DFT results

* Hf3Se4Te2 [C2/m, monoclinic]: r2SCAN+D3(BJ) cell length a 14.70 Å, lattice parameter b 3.823 Å, cell length c 9.141 Å, crystallographic density Dx 7.479 g/cm^3, mean distance to the closest neighbouring atom 2.708 Å, conventional unit-cell parameter β 106.9 degrees
* CaEuFe4Si4 [Cmmm, orthorhombic], (010)-plane biaxial strain: -1%: r²SCAN (remark: doubtful: it relaxed to a cell whose proportions differ from the given one's by over 8%) magnetic moment 1.52 Bohr magnetons per atom
* La2Mo4O15 [P21/c, monoclinic], (001)-plane biaxial strain: +0.5%: GGA-PBEsol (remark: without LO-TO splitting) ω_max(Γ) 985 cm-1
* Ir7Mn2 [P-31m, trigonal]: HSE (remark: not the ground state; doubtful) volume per atom 14.1 Å³ per atom
* Au6GaBi [Pmm2, orthorhombic]: GGA-PBEsol ΔHf -0.02 eV atom⁻¹
* Ni2Cu3 [Immm, orthorhombic], (100)-plane biaxial strain: +1%: HISS (remark: doubtful: the cells may be in different spin or electronic states, so their differences needn't come from the stated change) magnetic moment 0.38 Bohr magnetons per atom
* NiFe [Pm-3m, cubic]: WC magnetic moment 1.75 Bohr magnetons per atom; vs experiment: Fe0.5Ni0.5 (alloy, Fm-3m): saturation moment per atom = 1.56 μB (single crystal, 300 K, disordered, volume magnetization)
* Tl2CdGeS4 [I-42m, tetragonal]: r²SCAN volume per atom 25.2 Å³ per atom
* GePb2C2Sn [I-4m2]: PET-OMat-S (machine-learned potential) lowest zone-centre optic mode frequency (negative when imaginary) 39.70 cm-1
* CN [Pnnm]: MACE-MPA-0 (machine-learned potential) volume per atom 6.3 Å³ per atom
* Ca2CrSbO6 [C2/m, monoclinic]: GGA-PBEsol reciprocal of the direction-averaged inverse hole effective mass 2.268 m_0, maximum site-projected spin moment 2.618 μB; vs experiment: Ca2CrSbO6 (P21/c): ordered moment = 2.6 μB (for Cr, low-temperature neutron powder diffraction)
* SnSeS [P-4m2]: HSE06+D3(BJ) calculated Eg (direct) 1.185 eV